DFT results

Task: estimate the PET-MAD-S 1.6 (machine-learned potential) result for wurtzite tin monocarbide (remark: doubtful: it includes the strain energy of another functional's geometry).
Answer: formation energy 0.73 eV per atom

Task: estimate the PBEsol result for lithium orthotitanate (Li4TiO4) in Cmcm (remark: doubtful).
Answer: mean electron effective mass 3.90 electron masses

Q: What does vdW-DF2 give for a sheet of WSeTe (+6% uniaxial strain along a shortest lattice vector)?
A: The energy relative to the unstrained cell is 23.54 meV/atom and the uniaxial stress, positive in tension is 3.310 N/m.

Q: What does PBE give for alpha-dilithium oxide (+3.6% equibiaxial strain in (001), other strain components zero) (remark: without LO-TO splitting)?
A: The highest zone-center phonon frequency is 525 cm⁻¹.
In experiments on unstrained Li2O (antifluorite, Fm-3m), the highest zone-centre phonon is 520 cm⁻¹ (powder, Raman spectroscopy).

Q: What does PBE+D3(BJ) give for SnGeS2Se2 in Pm (+2.4% uniaxial strain along [001], other dimensions held)?
A: The energy relative to the unstrained cell is 4.774 meV/atom and the uniaxial stress, positive in tension is 2.767 GPa.

Q: What does r²SCAN give for a sheet of WMoS4 (-0.5% biaxial strain in its plane)?
A: The electron affinity is 4.14 eV.

Task: estimate the r²SCAN result for YLuP4C4 in P4/m.
Answer: density of states within about 0.2 eV of the Fermi level 0.401 states/eV per atom

Q: What does PBEsol give for NaZn2Ge2 in I4/mmm ([001] axis strained by +2%, remaining dimensions unchanged) (remark: without LO-TO splitting)?
A: The highest zone-center phonon frequency is 236 cm⁻¹.

Task: estimate the PBE result for Zr2FeSe2S2 in Cm (under biaxial strain of -1% in the (001) plane).
Answer: volume 21.2 Å³ per atom

Task: estimate the MACE-MPA-0+D3(BJ) (machine-learned potential) result for 1T-hafnium(IV) selenide (sheared by +2.4% between the [11-20] and [0001] axes).
Answer: energy relative to the unstrained cell 0.576 meV/atom and shear stress 0.324 GPa

Task: estimate the r²SCAN result for GaAlSb2 in P3m1.
Answer: formation energy -0.24 eV per atom

Q: What does LDA give for AlN in Pa-3?
A: The hole mass (harmonic mean over directions) is 0.773 m_e.

Q: What does AM05 give for CsCl-type LiAu in Pm-3m (+3% biaxial strain in the (111) plane)?
A: The volume is 15.1 Å³ per atom.

Task: estimate the PBEsol result for Sr2ScReO6 in Fm-3m.
Answer: volume 12.7 Å³ per atom

Q: What does PBE+D3(BJ) give for Ga2S2Se in P-3m1?
A: The density of states within about 0.2 eV of the Fermi level is 0.380 states/eV per atom.

Task: estimate the PET-OMat-S (machine-learned potential) result for SnF2 in P41212.
Answer: volume 19.4 Å³ per atom
Measurements on SnF2 (P212121) find a volume of 18.11 Å³/atom (diffraction).

Q: What does PBEsol give for a two-dimensional structure of TaPtS3Se?
A: The density of states within about 0.2 eV of the Fermi level is 0.617 states/eV per atom.

Q: What does PBEsol give for α-pentatantalum trisilicide (initial structure: I4/mcm)?
A: The calculated band gap is 0.00 eV.
In experiments on it, the band gap is 0 eV (metallic, no gap).

Q: What does PBEsol give for ZrNbN2 in P-6m2 (+1% biaxial strain in the (0001) plane, other dimensions held)?
A: The mean distance to the nearest neighbour is 2.229 Å, the shortest distance from Zr to its first shell of neighbours is 2.284 Å and the longest distance from Zr to its first shell of neighbours is 2.284 Å.

Q: What does r²SCAN give for La3Mn5TiO14 in P321?
A: The net magnetic moment is 0.87 μB per atom.

Task: estimate the PBE result for SnGe3Si2N8 in Pm.
Answer: transverse speed of sound in a polycrystal 3.961 km/s and elastic Debye temperature 566.1 K

Task: estimate the PBEsol result for Pb3SeTe2 in P-6m2.
Answer: calculated smallest direct gap 0.535 eV

Q: What does r²SCAN give for Li4RuMnO6 in C2?
A: The largest spin moment on one atom is 3.470 μB.

Task: estimate the HSE06@PBE result for MgGeAs2 in I-42d.
Answer: calculated band gap 1.42 eV

Task: estimate the mBJ result for manganous iodide (MnI2) in C2/m (+1.2% uniaxial strain parallel to [010]).
Answer: hole mass (harmonic mean over directions) 0.849 m_e and largest spin moment on one atom 4.441 μB
When unstrained MnI2 (CdI2 type, P-3m1) is measured, the ordered moment is 4.6 μB (for Mn, helimagnetic phase).

Q: What does BLYP give for Na4Br3Cl in Pm-3m (under 0.5 GPa)?
A: The mean electron effective mass is 0.35 electron masses.

Q: What does LAK give for Pb2SnTiO6 in Imm2?
A: The volume is 13.4 Å³ per atom.

Q: What does PBE give for PdAg2Cu3Sn2 in Pm (sheared by +4.5% between the [010] and [001] axes)?
A: The calculated band gap is 0.00 eV.

Task: estimate the PET-MAD-S 1.6 (machine-learned potential) result for ScGa2Al3N6 in Cm.
Answer: volume 11.4 Å³ per atom

Task: estimate the r²SCAN result for Ca2GaVO6 in Fm-3m.
Answer: largest spin moment on one atom 0.000 μB

Q: What does PBE+D3(BJ) give for InGaS2 in P-6m2 (under biaxial strain of +1% in the (0001) plane)?
A: The lattice constant a is 3.770 Å, the lattice constant c is 15.73 Å, the density is 4.264 g/cm³, the mean distance to the nearest neighbour is 2.454 Å, the shortest distance from In to its first shell of neighbours is 2.507 Å and the longest distance from In to its first shell of neighbours is 2.781 Å.

Q: What does PET-OMAD-S+D3(BJ) (machine-learned potential) give for In2GaAl2N5 in R3m?
A: The shear modulus (Hill average) is 76.22 GPa, the Young's modulus (Hill average) is 198.8 GPa, the elastic constant C11 is 284.3 GPa, the elastic constant C12 is 110.7 GPa, the elastic constant C13 is 94.47 GPa and the elastic constant C33 is 356.1 GPa.